Formula	Symmetry	System	measured	Functional	Volume [Å³/atom]
BaGaAlTe4	P4/nbm	-	-	r²SCAN+rVV10	34.9
SrGaN	P4/nmm	-	-	hybrid DFT (HSE06)	18.7
Cu2ZnSiTeS3	Cm	-	-	HSE06+D3	19.3
CaLu7Bi8O32	P1	-	-	B3LYP	13.1
Ru4Ir5	I4/mmm	-	-	DFT (r2SCAN)	13.9
Zr3SnO7	P21	-	-	DFT (r2SCAN)	14.8
cadmium orthoborate (Cd3(BO3)2)	P-1	-	Cd3(BO3)2 (Pnnm): volume 11.70 Å³/atom (290 K, diffraction)	DFT (r2SCAN)	12.2
Al3Si	Pm-3m	-	-	DFT (r2SCAN)	15.3
strontium fluorosilicate (SrSiF6)	R-3	-	-	HSEsol	15.8
NaGe2N3	Cmc21	-	-	hybrid DFT (HSE06)	12.2
Zr3Be2B4	C2/m	-	-	DFT (r2SCAN)	11.2
Bi2GeO5	Cmc21	-	volume 14.46 Å³/atom (diffraction)	hybrid DFT (HSE06)	14.9
ScHf15Ti16Al16	P-3m1	-	-	DFT (r2SCAN)	18.2
NaMnF4	P21/c	-	volume 12.78 Å³/atom (diffraction)	DFT (r2SCAN)	12.7
ZrTi2Ga4	I4/mmm	-	-	DFT (r2SCAN)	16.5
Ta2W3Mo4	P-3m1	-	-	DFT (r2SCAN)	16.1
Pd2Sn	Pnma	-	-	DFT (r2SCAN)	16.8
Ca3Rh2Bi3	Cmcm	-	-	DFT (r2SCAN)	25.5
olivine-type CaYGaO4	Pnma	-	-	hybrid DFT (HSE06)	14.1
KCuTe	P21/m	treated as non-magnetic	KCuTe (P63/mmc): volume 28.57 Å³/atom (diffraction)	r²SCAN+rVV10	26.5
Zr3OsO	Cmcm	-	-	DFT (r2SCAN)	16.9
RbIr2Sb2	I4/mmm	-	-	r²SCAN+rVV10	25.9
Pt2Sn	I4/mmm	-	-	DFT (r2SCAN)	19.3
BaAg2SnS4	I222	-	volume 24.78 Å³/atom (diffraction)	r²SCAN+rVV10	24.7